Calculated properties

alpha-Ga2O3, Hg substituting for Ga (Hg_Ga), on 1 of 16 sublattice sites
functional: r2SCAN+rVV10
theoretical largest spacing between adjacent energy levels near the Fermi level: 2.318 eV
theoretical E_LUMO − E_HOMO: 0.000 eV
measured: undoped Ga2O3 (α, corundum, R-3c): band gap = 5.1 eV

CaSrGe [F-43m], Lu substituting for Ca (Lu_Ca), on 1 of 8 sublattice sites
functional: optB88-vdW
remark: doubtful: the moment doesn't fit the electron count, so bands are partly filled on this k-mesh
theoretical largest spacing between adjacent energy levels near the Fermi level: 0.693 eV
theoretical E_LUMO − E_HOMO: 0.000 eV

Sr2ZrSnO6 [P21/c]
functional: HSE06
theoretical largest spacing between adjacent energy levels near the Fermi level: 5.930 eV
theoretical E_LUMO − E_HOMO: 5.930 eV

ordered MoS1.5Se0.5 [R3m], I substituting for Se (I_Se) (site 1 of 2), on 1 of 6 sublattice sites
functional: r2SCAN0
remark: doubtful: the run may have ended in a false, metastable or unconverged electronic or spin state
theoretical largest spacing between adjacent energy levels near the Fermi level: 0.339 eV
theoretical E_LUMO − E_HOMO: 0.000 eV
total magnetization of the cell: 0.500 μ_B
maximum local spin moment: 0.180 μ_B
measured: MoS1.5Se0.5 (alloy, P63/mmc): optical gap = 1.79 eV (1 layer, photoluminescence)

orthorhombic VLaO3, Cl substituting for O (Cl_O) (5-fold site), on 1 of 24 sublattice sites
functional: CAM-B3LYP
remark: not the ground state
theoretical largest spacing between adjacent energy levels near the Fermi level: 5.036 eV
theoretical E_LUMO − E_HOMO: 5.036 eV
total magnetization of the cell: 17 μ_B
maximum local spin moment: 2.228 μ_B
measured: undoped VLaO3 (perovskite, Pnma): optical gap = 1.0 eV (approximate value)

Cd8S7Se [Pmm2], neutral S vacancy (site 2 of 5), 32-atom cell
functional: HSE12
theoretical largest spacing between adjacent energy levels near the Fermi level: 2.230 eV
theoretical E_LUMO − E_HOMO: 2.230 eV

V2O5 [Fdd2]
functional: GW (G0W0 from r2SCAN)
theoretical largest spacing between adjacent energy levels near the Fermi level: 5.151 eV
theoretical E_LUMO − E_HOMO: 5.151 eV
measured: V2O5 (Pmmn): band gap = 2.17 eV (n-type, bulk oxide)

Ba2UNiO6 [Fm-3m]
functional: DD-RSH-CAM
theoretical largest spacing between adjacent energy levels near the Fermi level: 4.195 eV
theoretical E_LUMO − E_HOMO: 4.195 eV
maximum local spin moment: 1.812 μ_B

Cs3GaP2 [P21/c]
functional: r2SCANh
theoretical largest spacing between adjacent energy levels near the Fermi level: 1.809 eV
theoretical E_LUMO − E_HOMO: 1.809 eV

K5F4Cl [R-3m]
functional: HSE06
theoretical largest spacing between adjacent energy levels near the Fermi level: 6.075 eV
theoretical E_LUMO − E_HOMO: 6.075 eV

Ga2CdO4 [P-42m]
functional: vdW-DF-cx
theoretical largest spacing between adjacent energy levels near the Fermi level: 1.492 eV
theoretical E_LUMO − E_HOMO: 1.492 eV
measured: Ga2CdO4 (Fd-3m): band gap = 3.5 eV (powder, diffuse reflectance)

ZrGe2O6 [C2/c], La substituting for Zr (La_Zr), on 1 of 4 sublattice sites
functional: r2SCAN
theoretical largest spacing between adjacent energy levels near the Fermi level: 4.491 eV
theoretical E_LUMO − E_HOMO: 0.113 eV

CoPSe [Pca2_1], S substituting for P (S_P), on 1 of 8 sublattice sites
functional: HSE06
theoretical largest spacing between adjacent energy levels near the Fermi level: 1.431 eV
theoretical E_LUMO − E_HOMO: 0.000 eV

BiSrO3 [R3]
functional: DD-r2SCANH
theoretical largest spacing between adjacent energy levels near the Fermi level: 3.449 eV
theoretical E_LUMO − E_HOMO: 3.449 eV

ScSi2TaO8 [I-4], neutral O interstitial, 24-atom cell
functional: M05-2X
theoretical largest spacing between adjacent energy levels near the Fermi level: 8.469 eV
theoretical E_LUMO − E_HOMO: 8.469 eV

BiK3As6Se12 [P-3]
functional: DD-RSH-CAM
theoretical largest spacing between adjacent energy levels near the Fermi level: 2.529 eV
theoretical E_LUMO − E_HOMO: 2.529 eV

CaGeO3 perovskite [Pnma]
functional: WC
theoretical largest spacing between adjacent energy levels near the Fermi level: 2.264 eV
theoretical E_LUMO − E_HOMO: 2.264 eV

SnSi5C6 [Pmm2]
functional: r2SCAN
theoretical largest spacing between adjacent energy levels near the Fermi level: 1.165 eV
theoretical E_LUMO − E_HOMO: 1.165 eV

Ga4VO8 [C2/m], Sn substituting for Ga (4-fold site), 1 in 8
functional: LDA
theoretical largest spacing between adjacent energy levels near the Fermi level: 1.884 eV
theoretical E_LUMO − E_HOMO: 0.000 eV

Mg3Cd2HgS6 [Cm], Ga substituting for Cd (site 2 of 2), 1 in 6
functional: r2SCAN+D4
theoretical largest spacing between adjacent energy levels near the Fermi level: 1.803 eV
theoretical E_LUMO − E_HOMO: 0.000 eV

In3AsS3 [P1], Sn substituting for As (Sn_As), on 1 of 4 sublattice sites
functional: r2SCAN
theoretical largest spacing between adjacent energy levels near the Fermi level: 0.239 eV

PtHfS2Se2 [P-3m1], neutral Hf-on-Pt antisite defect (Hf_Pt), cell size N_atoms = 24
functional: r2SCAN+rVV10
theoretical largest spacing between adjacent energy levels near the Fermi level: 0.650 eV
theoretical E_LUMO − E_HOMO: 0.650 eV

Sn2Pb3S2Se3 [R3m]
functional: r2SCAN+SOC
theoretical largest spacing between adjacent energy levels near the Fermi level: 0.205 eV
theoretical E_LUMO − E_HOMO: 0.205 eV

Zn2RbBO3Cl2 [R32], Ge substituting for B (Ge_B), on 1 of 4 sublattice sites
functional: r2SCANh
remark: doubtful
theoretical largest spacing between adjacent energy levels near the Fermi level: 2.241 eV
measured: undoped Zn2RbBO3Cl2 (R32): optical gap = 6.25 eV (UV absorption edge)

Cd8SSe2Te5 [Pmm2], neutral Se-on-Te antisite defect (Se_Te) (site 1 of 3), cell size N_atoms = 32
functional: HSE06
theoretical largest spacing between adjacent energy levels near the Fermi level: 1.196 eV
theoretical E_LUMO − E_HOMO: 1.196 eV

NaAuS2O8 [P21/c], neutral O vacancy (site 1 of 4), 48-atom cell
functional: PBEsol0
theoretical largest spacing between adjacent energy levels near the Fermi level: 3.660 eV
theoretical E_LUMO − E_HOMO: 3.660 eV

TiMnF6 [Fm-3m], Cl substituting for F (Cl_F), on 1 of 24 sublattice sites
functional: DD-RSH-CAM
theoretical largest spacing between adjacent energy levels near the Fermi level: 7.274 eV
theoretical E_LUMO − E_HOMO: 7.274 eV
total magnetization of the cell: 20 μ_B
maximum local spin moment: 4.552 μ_B

ordered In0.4Ga0.6P [C2], Cd substituting for Ga (Cd_Ga) (site 2 of 2), doped with 11.1% cadmium
functional: HSE06
theoretical largest spacing between adjacent energy levels near the Fermi level: 1.896 eV
theoretical E_LUMO − E_HOMO: 0.000 eV
measured: In0.4Ga0.6P (alloy, F-43m): optical gap = 1.85 eV (approximate, 3.5-4 nm film made by ion implantation on GaP(111), optical absorption)

ordered Mg0.125Cd0.875Te [R3m], Sb substituting for Te (Sb_Te) (site 2 of 8), on 1 of 24 sublattice sites
functional: LDA
remark: doubtful
theoretical largest spacing between adjacent energy levels near the Fermi level: 0.346 eV

AlGa3B3N7 [R3m], O substituting for N (O_N) (site 7 of 7), doped with 14.3% oxygen
functional: B1WC
remark: doubtful
theoretical largest spacing between adjacent energy levels near the Fermi level: 0.706 eV

scheelite-type YVO4 [I41/a], H substituting for O, 12.5% H
functional: PBEsol
remark: doubtful
theoretical largest spacing between adjacent energy levels near the Fermi level: 2.260 eV
measured: undoped YVO4 (I41/amd): band gap = 3.5 eV (host of activated phosphor)

orthorhombic Cu3AsS4, N substituting for S (N_S) (site 2 of 3), on 1 of 16 sublattice sites
functional: HSE06
theoretical largest spacing between adjacent energy levels near the Fermi level: 1.149 eV
theoretical E_LUMO − E_HOMO: 0.000 eV
measured: undoped Cu3AsS4 (Pmn21): band gap = 1.24 eV